Computed values

Task: estimate the DFT-r2SCAN result for cubic cuprous sulfide in Fm-3m.
Answer: B_0 109 GPa

Task: estimate the DFT-r2SCAN result for orthorhombic ZnAlPSe in Pmn21.
Answer: B_0 77 GPa

Task: estimate the DFT-r2SCAN result for orthorhombic Nd7Ni6In2Sn in Amm2.
Answer: B_0 68 GPa

Q: What does r²SCAN+rVV10 give for marshite (cuprous iodide)?
A: The B_0 is 47 GPa.
In experiments on it, the bulk modulus is 36.6 GPa (powder, high-pressure neutron diffraction).

Q: What does DFT-r2SCAN give for Y2BeSi in Amm2?
A: The B_0 is 76 GPa.

Task: estimate the DFT-r2SCAN result for tetragonal Sr2CoN2 in I4/mmm.
Answer: B_0 76 GPa

Q: What does DFT-r2SCAN give for orthorhombic Er3Ru2Ge2Si in Cmcm?
A: The B_0 is 117 GPa.

Task: estimate the DFT-r2SCAN result for Ni10Ir5OsTe32 in C2.
Answer: B_0 42 GPa

Q: What does DFT-r2SCAN give for monoclinic Pb3BiIr4O14 in C2/m?
A: The B_0 is 166 GPa.

Q: What does DFT-r2SCAN give for ZnBe4Te5 in R3m?
A: The B_0 is 57 GPa.

Task: estimate the r²SCAN+rVV10 result for arsenopyrite-type RuSbTe.
Answer: B_0 123 GPa

Q: What does DFT-r2SCAN give for hexagonal ScGeV2N2 in P63/mmc?
A: The B_0 is 169 GPa.